DFT results

Calculations on SnSi2S6 (space group C2) with DFT (PBEsol) yield an average volume per atom of 23 A^3/atom.

Calculations on La3ScIn2 (space group P-3m1) with PET-MAD-S 1.6 (machine-learned potential) yield an average volume per atom of 30 A^3/atom.

With PET-OMat-S (machine-learned potential), we obtain for Pd3Ni3Ge2Si (space group Pm) an average volume per atom of 14 A^3/atom.

With DFT (PBEsol), we obtain for Mg2Zn2SnSiO8 (space group Imm2) an average volume per atom of 11 A^3/atom.

With non-SCC DFTB (tight binding), we obtain for silicon carbide (space group Pmma) an average volume per atom of 11 A^3/atom. Experimentally, SiC (24-layer polytype, R3m) has a volume of 10.37 Å³/atom (diffraction).

With DFT (PBE), we obtain for ZrTiSi2O8 (space group P1) an average volume per atom of 22 A^3/atom.

Calculations on rutile magnesium fluoride (space group P42/mnm) with DFT-LDA yield an average volume per atom of 11 A^3/atom. Experiment gives it a volume of 10.88 Å³/atom (diffraction).

Calculations on Na2S (space group Pnma) with DFT (PBEsol) yield an average volume per atom of 21 A^3/atom. Experimentally, Na2S (Fm-3m) has a volume of 23.39 Å³/atom (diffraction).

With DFT (PBEsol), we obtain for Pd6SiGe2 (space group P-6) an average volume per atom of 14 A^3/atom.

Calculations on hafnium disulphide (space group P63/mmc) with rVV10 yield an average volume per atom of 23 A^3/atom.

Calculations on GeSiN2O (space group Cc) with DFT (PBE) yield an average volume per atom of 13 A^3/atom.

Calculations on Ga2TeSe (space group P63mc) with PET-OMat-S+D3(BJ) (machine-learned potential) yield an average volume per atom of 27 A^3/atom.

Calculations on Pb5S4Se (space group C2/m) with r2SCAN meta-GGA yield an average volume per atom of 27 A^3/atom.

With DFT (PBE), we obtain for KPb3 (space group Pm-3m) an average volume per atom of 33 A^3/atom.

Calculations on β-quartz germania (space group P6222) with DFT-LDA yield an average volume per atom of 16 A^3/atom. In experiments on GeO2 (P42/mnm), the volume is 9.21 Å³/atom (diffraction).

Calculations on TiVSi4 (space group F222) with r2SCAN meta-GGA yield an average volume per atom of 13 A^3/atom.

With r2SCAN meta-GGA, we obtain for B20 cobalt monosilicide an average volume per atom of 11 A^3/atom.

Calculations on K2NaNb3S9 (space group P3m1) with PET-OMat-S+D3(BJ) (machine-learned potential) yield an average volume per atom of 23 A^3/atom.

Calculations on CdZnO2 (space group Pmn21) with PET-OMat-S (machine-learned potential) yield an average volume per atom of 14 A^3/atom.

With DFT (PBEsol), we obtain for Au2In4Ag3Sn (space group Amm2) an average volume per atom of 20 A^3/atom.

With DFT (PBEsol), we obtain for SiO2 (space group P6422) an average volume per atom of 14 A^3/atom. Measurements on SiO2 (P6422) find a volume of 13.23 Å³/atom (diffraction).

With GFN1-xTB (tight binding), we obtain for AlInGa2P4 (space group I-42m) an average volume per atom of 23 A^3/atom.

With DFT (PBE), we obtain for MgSnSe2 (space group P4/mmm) an average volume per atom of 25 A^3/atom.

With DFT (PBEsol), we obtain for Cu3TaSe3S (space group R3m) an average volume per atom of 22 A^3/atom.

With PET-MAD-S 1.6+D3(BJ) (machine-learned potential), we obtain for In2TeSe (space group R3m) an average volume per atom of 32 A^3/atom.

With DFT (PBE), we obtain for GaAlNAs (space group R3m) an average volume per atom of 17 A^3/atom.

Calculations on beta-Ga2Se3 (space group Cc) with PET-OMAD-S+D3(BJ) (machine-learned potential) yield an average volume per atom of 23 A^3/atom. As measured, it has a volume of 24.56 Å³/atom (diffraction).

Calculations on MnZn3S4 (space group Pm-3m) with DFT-LDA yield an average volume per atom of 15 A^3/atom.

With DFT (PBE), we obtain for WMn2B4 (space group Immm) an average volume per atom of 9 A^3/atom.

With PET-OMat-S (machine-learned potential), we obtain for Ag4Bi4Se7S (space group R3m) an average volume per atom of 25 A^3/atom.

With PET-OMat-S (machine-learned potential), we obtain for TaV3Nb2N6 (space group P-6) an average volume per atom of 11 A^3/atom.

Calculations on LiSc (space group P4/mmm) with DFT (PBEsol) yield an average volume per atom of 21 A^3/atom.